Calculated properties

HSE06 hybrid DFT run on Si2 Ta1 (Fddd, No. 70) finished: volume per atom = 14.5 A^3/atom [observed: Si2 Ta1 (P6422): volume = 14.47 Å³/atom (diffraction)]
MACE-MPA-0 (machine-learned potential) run on Mn1 Sn1 Tl1 (I4mm, No. 107) finished: lowest Γ-point phonon frequency excluding acoustic modes (imaginary reported as negative) = 40.96 1/cm
r2SCAN meta-GGA run on Mo1 Nb1 P3 V1 (R3, No. 146), -0.8% isotropic strain within the (0001) plane (remark: without LO-TO splitting) finished: highest-frequency Γ mode without LO–TO splitting = 415 1/cm
DFT-LDA run on CaMnF6 (R-3) finished: magnetization M = 0.38 μB/atom
HSE06 hybrid DFT run on Al1 Li1 S2 (P-3m1, No. 164) finished: theoretical band gap = 3.71 eV
PET-OMAD-S (machine-learned potential) run on As1 Zr2 (I4/mmm, No. 139), uniaxially strained by -1% along [001] finished: energy relative to the unstrained structure = 1.165 meV per atom, uniaxial stress (tension positive) = -2.038 GPa
SCAN+rVV10 run on Ba2 O6 Ta1 Ti1 (P4/mmm, No. 123) finished: enthalpy of formation = -3.43 eV/atom
DFT (PBEsol) run on chalcopyrite BeSiN2 finished: bulk elastic modulus = 230 GPa